compound & space group & case & method & result & expt. \\
\hline
Cd2PtAg & P4/mmm & - & r2SCAN+SOC & cell volume per atom 18 Å^3/atom & - \\
IrRu2Si3 & P4/mmm & - & HSE06 & cell volume per atom 13 Å^3/atom & - \\
ZrCu2Hg & Fm-3m & - & r²SCAN & near-Fermi-level density of states (DOS, window half-width ≈ 0.2 eV) 0.325 states/eV per atom; Fermi-surface average of vF 5.861 10⁵ m/s & - \\
NbVW2 & Fm-3m & - & OFR2 & cell volume per atom 15 Å^3/atom & - \\
AuCuNa2Te2 & P-6m2 & - & MACE-MPA-0 (machine-learned potential) & second-order elastic constant C44 5.18 GPa; VRH Poisson's ratio 0.344; aggregate compressional wave velocity VP 2.974 km s⁻¹; aggregate shear-wave velocity VS 1.449 km s⁻¹; Debye characteristic temperature from elastic data 161.8 K & - \\
As2K3Na6P & Immm & -1.5% biaxial strain in the (010) plane & HSE06 & min. optical phonon freq. at Γ (imag. as negative) 60.21 1/cm & - \\
VTe2 & R3m & - & rVV10 & near-Fermi-level density of states (DOS, window half-width ≈ 0.2 eV) 0.421 states/eV per atom; Fermi-surface average of vF 1.925 10⁵ m/s; electron spin polarization in an energy window around EF -47.08 %; maximum site-projected spin moment 0.999 μB & - \\
Mg5Zr3 & I4/mmm & - & r²SCAN & cell volume per atom 22 Å^3/atom & - \\
thallium(III) oxychloride (TlOCl) & Pmmn & - & HSE06+D3(BJ) & cell volume per atom 20 Å^3/atom & - \\
Ge13Si & I-4m2 & - & HSE06 & theoretical bandgap 0.8 eV & - \\
Bi3BrO4 & P4/mmm & - & MACE-MPA-0 (machine-learned potential) & Hill-averaged shear modulus GH 21.80 GPa; Young's modulus (Voigt–Reuss–Hill average) 59.36 GPa; second-order elastic constant C11 138.3 GPa; second-order elastic constant C12 78.21 GPa; second-order elastic constant C13 37.80 GPa; second-order elastic constant C33 90.84 GPa & - \\
trigonal elemental selenium & - & - & PET-MAD-S 1.6+D3(BJ) (machine-learned potential) & cell volume per atom 28 Å^3/atom & volume = 26.10 Å³/atom (diffraction) \\